EuC2O2N2 (R3c): calculated and measured properties

### Volume
| source | value | notes |
|---|---|---|
| r²SCAN | 11.93 Å³/atom | calculated |
| experiment | 12.14 Å³/atom | 293 K, diffraction |